Calculated properties

With DFT-PBEsol, we obtain for tetragonal Ti<sub>4</sub>WCo<sub>3</sub> (space group #123) a volume of 13 Å³ per atom.
Calculations on tetragonal BeTe (space group #136) with DFT-r2SCAN yield a volume of 24 Å³ per atom.
With DFT-PBEsol, we obtain for TiSn3S7Se (space group R3m) a volume of 23 Å³ per atom.
With DFT-PBEsol, we obtain for tetragonal BaCuSn<sub>3</sub> (space group #107) a volume of 26 Å³ per atom.
Calculations on monoclinic Al<sub>5</sub>P<sub>4</sub>Sb (space group #8) with MACE-MPA-0 (machine-learned potential) yield a volume of 22 Å³ per atom.
Calculations on Mg3Cd2HgS6 (space group P3m1) with PET-OMat-S (machine-learned potential) yield a volume of 25 Å³ per atom.
With DFT-r2SCAN, we obtain for tetragonal Nb<sub>2</sub>CrMn<sub>3</sub> (space group #123) a volume of 13 Å³ per atom.
Calculations on monoclinic Ba<sub>2</sub>N<sub>2</sub>F (space group #15) (+1% biaxial strain in the (001) plane) with DFT-HSE06 yield a volume of 20 Å³ per atom.
Calculations on Cs2InScS4 (space group P-3m1) with LAK yield a volume of 27 Å³ per atom.
With DFT-HSE06, we obtain for monoclinic Pt<sub>4</sub>Ag (space group #12) a volume of 15 Å³ per atom.
With DFT-HSE06, we obtain for monoclinic Na<sub>2</sub>TiCrSe<sub>4</sub> (space group #10) a volume of 21 Å³ per atom.
Calculations on rhombohedral LiLaNI (space group #160) with PET-OMAD-S+D3(BJ) (machine-learned potential) yield a volume of 22 Å³ per atom.
With DFT-r2SCAN, we obtain for VFeSb (space group P63/mmc) (+3% uniaxial strain along [1-100]) (remark: doubtful: the cells may differ in a second way, such as a distortion that only some of them made, so their differences needn't come from the stated change) a volume of 16 Å³ per atom.
With EAM (force field), we obtain for hexagonal Ag<sub>2</sub>Al (space group #189) a volume of 17 Å³ per atom.
With r2SCAN-L, we obtain for V6WPt (space group I4/mmm) a volume of 14 Å³ per atom.
Calculations on fluorite-type PtSn2 (space group Fm-3m) with r2SCAN-L yield a volume of 23 Å³ per atom. As measured, it has a volume of 22.19 Å³/atom (diffraction).
Calculations on zincblende BeS (space group #216) (-1% biaxial strain in the (111) plane) with r2SCAN+D3(BJ) yield a volume of 14 Å³ per atom.
With r2SCAN+D4, we obtain for tetragonal Cs<sub>2</sub>GaCl<sub>5</sub> (space group #107) a volume of 34 Å³ per atom.
With DFT-PBEsol, we obtain for orthorhombic Ti<sub>4</sub>Mo<sub>3</sub>Cu (space group #47) a volume of 15 Å³ per atom.
Calculations on hexagonal NaAgSe (space group #194) with DFT-HSE06 yield a volume of 23 Å³ per atom.
With r2SCAN+SOC, we obtain for β-Bi<sub>2</sub>Ti<sub>4</sub>O<sub>11</sub> a volume of 12 Å³ per atom. Experimentally, it has a volume of 12.24 Å³/atom (diffraction).
Calculations on rhombohedral Co<sub>3</sub>Si<sub>2</sub> (space group #166) with MACE-MPA-0 (machine-learned potential) yield a volume of 12 Å³ per atom.
Calculations on monoclinic TiTa<sub>2</sub>W (space group #5) with EAM (force field) yield a volume of 17 Å³ per atom.
Calculations on tetragonal Zr<sub>3</sub>PbO<sub>8</sub> (space group #121) with DFT-r2SCAN yield a volume of 12 Å³ per atom.
With rev-vdW-DF2, we obtain for rhombohedral SnZnTe<sub>2</sub> (space group #160) a volume of 33 Å³ per atom.
Calculations on trigonal Sn<sub>2</sub>GeSi (space group #156) with DFT-r2SCAN yield a volume of 28 Å³ per atom.
Calculations on SbRh3 (space group Pm-3m) (+2.4% biaxial strain in the (001) plane) with PET-OMat-S (machine-learned potential) yield a volume of 16 Å³ per atom.
Calculations on monoclinic ZnGa<sub>2</sub>S<sub>2</sub>Te<sub>2</sub> (space group #5) with DFT (LDA) yield a volume of 25 Å³ per atom.
Calculations on tetragonal YIrPO (space group #129) with DFT-PBEsol yield a volume of 15 Å³ per atom.
With optB88-vdW, we obtain for rhombohedral In<sub>3</sub>Al<sub>2</sub>PSb<sub>4</sub> (space group #160) a volume of 32 Å³ per atom.
Calculations on V2NbMoC3 (space group R3m) with r2SCAN+D3(BJ)+SOC yield a volume of 11 Å³ per atom.
Calculations on Nb<sub>2</sub>GaC MAX phase (+1.5% biaxial strain in the (0001) plane) with mBEEF yield a volume of 14 Å³ per atom.